Calculated properties

Rb2SeCl6 [No. 225] by PBEsol => calculated band gap 2.44 eV
gurimite (Ba3V2O8), +1.5% [1-100] uniaxial strain by PBE0 => calculated band gap 6.13 eV [measured: unstrained Ba3V2O8 (R-3m): band gap 3.57 eV (powder, UV-vis diffuse reflectance)]
MgAgAs-type ScAuSn by PBEsol (remark: doubtful: the gap is so narrow that the bands may be crossed or inverted) => calculated band gap 0.13 eV
GeSi8C [No. 160], at a pressure of 16 GPa by LDA => calculated band gap 0.00 eV
ordered Ga2.5Al0.5NP2 [No. 156] by HISS => calculated band gap 0.34 eV
TiAsPO6F2 [No. 156] by HISS => calculated band gap 5.02 eV
Rb4HgP2 [R-3m] by GAM => calculated band gap 0.60 eV
ZnSbS [No. 31] by r2SCAN => calculated band gap 0.00 eV
Ag3AsO4 [No. 161], lattice fixed to that of Ag3PO4 by HSE06 => calculated band gap 1.40 eV [measured: unstrained Ag3AsO4 (P-43n): band gap 1.6 eV (powder)]
PtSn [P213], on the lattice of RhSn by r2SCAN => calculated band gap 0.00 eV [measured: unstrained PtSn (B8_1, P63/mmc): band gap 0 eV (a metal, no gap)]
CdLaLuSiO6 [No. 146], lattice fixed to that of MgLaLuSiO6 by HSE06 => calculated band gap 6.15 eV
ordered Ga0.25Al0.75P0.25As0.75 [No. 8], lattice fixed to that of GaAl3PSb3 by HSE12s => calculated band gap 1.20 eV
SiO2 [P21/c], -0.75% biaxial strain in the (100) plane by optB86b-vdW => calculated band gap 5.70 eV [measured: unstrained SiO2 (phase not stated): band gap 9.0 eV (300 K)]
ZnGa6SnN8 [P-42m] by PBEsol => calculated band gap 0.88 eV
ZnP2 [I4122] by MN15-L => calculated band gap 1.52 eV [measured: ZnP2 (β): band gap 1.6 eV (single crystal, direct, forbidden transition, E perpendicular to c, optical absorption)]
MgZn3Te4 [P-43m], -1.5% biaxial strain in the (110) plane by evGW0@r2SCAN => calculated band gap 2.69 eV [measured: unstrained MgZn3Te4 (alloy, F-43m): band gap 2.4 eV (UV-vis-NIR transmittance)]
HfTa2 [P-62m] by HSE06 => calculated band gap 0.00 eV
Cu3Sn [P63/mmc] by BEEF-vdW => calculated band gap 0.00 eV [measured: Cu3Sn (phase not stated): band gap 0 eV (a metal, no gap)]
CaMgAuAl [Cmc21] by HSEsol => calculated band gap 0.00 eV
CuHg2GaSe3S [Cm] by HISS+SOC => calculated band gap 1.07 eV
ordered Cs1.5Rb0.5PdTe2 [No. 5], at a pressure of 4 GPa by revPBE0 => calculated band gap 1.84 eV
BaSrSn2N4 [I-4], -1% uniaxial strain along [110] by vdW-DF-cx => calculated band gap 1.17 eV
SrCd3C4N8 [No. 166] by HSE06 => calculated band gap 3.48 eV
Ba2Tl2O5 [No. 46], (001) biaxial strain, ε_∥ = +2.4%, ε_⊥ = 0 by LDA => calculated band gap 0.00 eV